lutetium disilicide [I41/amd, no. 141] by r2SCAN+D3(BJ) → volume 18 Å³ per atom [experiment: LuSi2 (P6/mmm): volume 16.31 Å³/atom (diffraction)]
HfCo4Zn2Ge [P4/mmm, no. 123] by PBEsol → volume 12 Å³ per atom
Mg2ZnAl [P63/mmc, no. 194] by MS-PBEl → volume 20 Å³ per atom
C5H9NO3S [P1, no. 1] by PBEsol+D3(BJ) → volume 8 Å³ per atom [experiment: volume 9.70 Å³/atom (298 K, diffraction)]
GaAlNBi [P3m1, no. 156] by OFR2 → volume 20 Å³ per atom
orthophosphoric acid [Cm, no. 8], P = 4 GPa by SevenNet-0+D3(BJ) (machine-learned potential) → volume 8 Å³ per atom [experiment: H3PO4 (P212121) at ambient pressure: volume 9.02 Å³/atom (295 K, diffraction)]
Ba3CaGe2O8 [P-3m1, no. 164] by r2SCAN → volume 16 Å³ per atom
CoNi4Ru2Si4 [P3m1, no. 156] by PBEsol → volume 12 Å³ per atom
blue gold (AuIn2) by SCAN → volume 23 Å³ per atom [experiment: volume 22.91 Å³/atom (diffraction)]
PbHg2SeTe2 [I4/mmm, no. 139] by LDA → volume 27 Å³ per atom
PdNi3Au3In3 [P3m1, no. 156] by r2SCAN → volume 17 Å³ per atom
C20H14N4 [P-1, no. 2], P = 6 GPa by HSE06+D3 → volume 8 Å³ per atom [experiment: C20H14N4 (P-1) at ambient pressure: volume 10.10 Å³/atom (150 K, diffraction)]
dibismuth triselenide [R-3m, no. 166] by PBEsol → volume 26 Å³ per atom [experiment: volume 28.38 Å³/atom (diffraction)]
Cd7ZnSeTe7 [R3m, no. 160] by PBEsol → volume 33 Å³ per atom
FeGe2SeTe2 [C2/m, no. 12] by PBEsol → volume 22 Å³ per atom
MoAu4 [I4/mmm] by HSE06 → volume 17 Å³ per atom